## DyInO3 (P63cm)
r2SCAN+rVV10 results
remark: 4f moments left out
total magnetic moment per atom: 0.00 Bohr magnetons per atom

## Ag$_{2}$BeSiSe$_{4}$ (I$\bar{4}$, tetragonal)
r2SCAN+rVV10 results
maximum directional lattice thermal conductivity at 300 K from the Boltzmann transport equation with r2SCAN: 0.88 W m⁻¹ K⁻¹

## YMg2In3 (Cmmm), (100) surface
r2SCAN results
E$_{vac}$ − E$_{F}$: 3.75 eV

## Hg$_{3}$TiS$_{2}$F$_{6}$ (P$\bar{3}$m1, trigonal)
r2SCAN+U+rVV10 results
hole effective mass in the lightest direction: 1.35 mₑ
effective hole mass m$_{h}$* along the direction of largest mass: 4.80 mₑ
absolute VBM offset between spin channels: 0.00 eV
VB1–VB2 splitting at the VBM: 0.19 eV

## Mo$_{2}$Si (I4/mcm, tetragonal), (112) facet
r2SCAN results
surface energy γ: 2.48 J m⁻²

## AsTeSe$_{3}$ (P2$_{1}$/m, monoclinic), (001) facet
r2SCAN+rVV10 results
remark: perhaps lowered by a distortion
surface energy γ: 0.11 J m⁻²

## Pd$_{5}$Se$_{8}$ (F$\bar{4}$3m, cubic)
r2SCAN results
photon-energy span of the hyperbolic band: 0.00 eV
metric chroma (C*): 5
L* value: 78
colour coordinate a*: 5
b* color value (+ yellow, − blue): 1
plasma energy (minimum over polarisation directions): 1.48 eV

## Sb$_{3}$AsS$_{6}$ (Pmc2$_{1}$, orthorhombic)
r2SCAN results
r2SCAN high-frequency relative permittivity: 11.48

## Ti$_{3}$Sn$_{7}$O$_{20}$ (Cmmm, orthorhombic), (110) facet
r2SCAN results
surface energy γ: 1.29 J m⁻²

## Ta$_{6}$Fe$_{16}$Si$_{7}$ (Fm$\bar{3}$m, cubic), gap: HSE06, wavelength: 365, period: 100, width: 30, height: 150
Meep, on PBEsol results
wire-grid polarizer extinction ratio at 365 nm: 32.0 dB
TM transmittance of the wire-grid polarizer at 365 nm: 68 %

## chalcopyrite BeSnP$_{2}$
TASK results
calculated energy band gap: 1.41 eV

## Zn$_{2}$TeSe (I$\bar{4}$2d, tetragonal)
PBEsol, with HSE06's band energies results
relative contribution of acoustic phonons to the resistivity for conduction electrons, to the nearest 5 per cent: 5 %
τ$_{m}$ (electrons): 75 fs
electron mobility μ$_{e}$ along the most favorable axis, from full electron–phonon matrix elements: 1000 cm² V⁻¹ s⁻¹
magnitude of the Seebeck coefficient at an electron concentration of 10¹⁸ cm⁻³ in that model: 200 uV/K
n-type density-of-states effective mass from HSE06 bands: 0.12 mₑ
acoustic-phonon contribution to the hole resistivity, to the nearest 5%: 5 %

## Y$_{4}$AlN$_{3}$ (P6$_{3}$/mmc, hexagonal)
r2SCAN results
heat of formation: -1.51 eV per atom

## Al$_{4}$SiO$_{8}$ (C2/m, monoclinic)
r2SCAN results
B$_{0}$: 204 GPa
experimental value: Al4SiO8 (mullite, Pbam): bulk modulus 167.5 GPa (single crystal, 298 K, derived from single-crystal elastic constants, resonant ultrasound spectroscopy)

## La$_{4}$N$_{3}$H (R$\bar{3}$m, rhombohedral)
Meep, on r2SCAN results
wire-grid polarizer extinction ratio at 248 nm: 25.9 dB
TM transmittance of the wire-grid polarizer at 248 nm: 47 %

## Na$_{3}$Ca$_{2}$Cl$_{7}$ (Cmc2$_{1}$, orthorhombic)
HSE06 results
calculated energy band gap: 6.59 eV

## Bi$_{2}$MgSnO$_{6}$ (P2$_{1}$/c, monoclinic)
r2SCAN+rVV10 results
ρ: 8.63 g/cm^3
energy relative to competing phases: 29 meV atom⁻¹
E$_{coh}$: 4.60 eV per atom

## β-gallium oxyhydroxide
r2SCAN results
heat of formation: -1.71 eV per atom
experimental value: GaO(OH) (Pnma): formation enthalpy -705.1 kJ/mol (powder, from solubility measurements and heat-capacity entropy)

## trirutile Cr$_{2}$WO$_{6}$
harmonic phonons (r2SCAN+U+rVV10, with PBEsol+U's Born charges) results
minimum Γ-point optical phonon frequency using r2SCAN with a Hubbard U correction (imaginary modes negative): 96 1/cm
r2SCAN+U wavenumber of the highest optical mode at Γ excluding the non-analytical term: 867 1/cm
lowest phonon frequency at cell-doubling wave vectors (r2SCAN+U, negative if imaginary): 70 1/cm
imaginary soft-mode frequency from r2SCAN with a Hubbard U correction (most negative value, 0 if none): 0 1/cm
maximum phonon frequency ω$_{max}$ calculated with r²SCAN+U: 867 1/cm
mean phonon wavenumber at the r²SCAN+U level: 419 1/cm

## Sr$_{16}$V$_{8}$O$_{31}$ (P1, triclinic)
r2SCAN+U results
V/N: 13.6 Å³/atom

## MnRhSi (Pnma, orthorhombic)
r2SCAN results
total magnetic moment per atom: 1.28 Bohr magnetons per atom

## Fe$_{9}$Ga$_{2}$O$_{12}$ (P$\bar{1}$, triclinic)
HSE06, on the structure from r2SCAN+U results
electronic part of the relative permittivity (ε$_{el}$): 4.72

## CuCd$_{2}$GaTe$_{4}$ (I$\bar{4}$2m, tetragonal)
HSE06 results
lattice thermal conductivity along the most conductive direction at 300 K from the Boltzmann transport equation with HSE06: 4.27 W m⁻¹ K⁻¹
HSE06 isotope effect P = κ$_{pure}$/κ$_{nat}$ − 1 on the lattice thermal conductivity at 300 K: 1.27 %

## Ga2SiO4F2 (Pnma), temperature: 300, mass of: Si, mass: 72.6
Boltzmann equation in r2SCAN, with Si's mass set to 72.6 results
coherence fraction κ$_{C}$/(κ$_{P}$ + κ$_{C}$) at 300 K from r2SCAN BTE calculations with one element's mass modified: 3.91 %
four-phonon contribution to the total scattering rate of heat-carrying phonons at 300 K with one element's mass modified (BTE, r2SCAN): 3.3 %
mean free path above which phonons carry half of the heat at 300 K (Boltzmann transport equation, r²SCAN, altered mass for one element): 108.4 nm
κ$_{ph}$,a (300 K, r2SCAN BTE, modified mass for one atomic species): 14.02 W m⁻¹ K⁻¹
b-axis lattice thermal conductivity at 300 K (BTE, r2SCAN) with the atomic mass of one element changed: 12.21 W m⁻¹ K⁻¹
lattice thermal conductivity along the c axis at 300 K (BTE, r2SCAN, one element's mass modified): 13.57 W m⁻¹ K⁻¹

## chalcopyrite-type CuPN$_{2}$
AMSET without the carriers' screening of phonons (r2SCAN's bands fitted to HSE06's, with spin-orbit coupling) results
μ$_{p}$ at 600 K from AMSET: 3 cm² V⁻¹ s⁻¹
(S²σ)_max for hole doping (AMSET, T = 600 K): 12.6 μW/(cm K²)
S (AMSET, p = 10¹⁹ cm⁻³, T = 600 K): 624 uV/K
p-type zT_max at 600 K for an assumed κ$_{lat}$: 0.68
second-best-axis μ$_{p}$ at 600 K computed with AMSET: 4 cm² V⁻¹ s⁻¹
polar optical phonon scattering rate of holes in the pure crystal at 600 K: 92.4 per ps

## Ti$_{3}$ZnO (P4/mbm, tetragonal)
PBEsol results
ρ: 5.65 g/cm^3
energy relative to competing phases: 35 meV atom⁻¹
DOS(E$_{F}$): 0.70 per eV per atom

## Ti$_{3}$Sb (Pm$\bar{3}$n, cubic)
r2SCAN results
shear modulus μ: 64 GPa
Young's modulus (Y): 164 GPa

## La5RhGa2 (Pbam)
r2SCAN+rVV10 results
heat of formation: -0.58 eV per atom

## Pd$_{5}$InP (P4/mmm, tetragonal)
r2SCAN results
r2SCAN resistivity of a square wire of width 8 nm at 300 K, including any spin-orbit correction: 34.5 micro-ohm cm
Drude momentum relaxation time of electrons at 300 K in r2SCAN, with any spin-orbit coupling correction included: 33.2 fs
phonon-limited resistivity at 77 K from the Ziman formula (r2SCAN, including any spin-orbit correction): 2.14 micro-ohm cm
plasma energy ħω_p calculated with r2SCAN, including any SOC shift: 3.42 eV
phonon-limited (1/ρ)(dρ/dT) at T = 300 K: 0.362 % per K
ρ$_{max}$/ρ$_{min}$ over directions (r2SCAN, SOC-corrected where applicable): 1.60

## ZrMnPt6 (P4/mmm)
r2SCAN results
largest atom-resolved magnetic moment: 4.20 μB
saturation magnetisation μ_0M_s: 0.46 T
modulus of the electron spin polarization P(E$_{F}$): 2 %
energetic preference for ferromagnetism over the lowest-lying alternative ordering: 6 meV per magnetic atom

## Hf$_{2}$CoIn (P4/mmm, tetragonal)
r2SCAN results
B$_{0}$: 118 GPa

## Zr$_{4}$Co$_{4}$Ge$_{7}$ (I4/mmm, tetragonal)
PBEsol results
V/N: 14.8 Å³/atom